With BEEF-vdW, we obtain for In3 Os1 [P4_2/mnm, tetragonal] an electron effective mass of 0.62 m_e.
With r2SCAN, we obtain for Co1 Cu1 H6 K2 [P-3m1, trigonal] a volume of 13 Å³/atom.
Calculations on Hf2Co3Si [P63/mmc] with MACE-MPA-0 (machine-learned potential) (remark: without LO-TO splitting) yield a highest zone-center phonon of 367 cm-1.
Calculations on Li2SiO3 (dilithium metasilicate) [Cmc2_1, orthorhombic] (uniaxially strained by +1.2% along [010]) with PET-MAD-S 1.6+D3(BJ) (machine-learned potential) yield a volume of 10 Å³/atom. As measured, unstrained Li2SiO3 (Cmc21) has a volume of 9.84 Å³/atom (diffraction).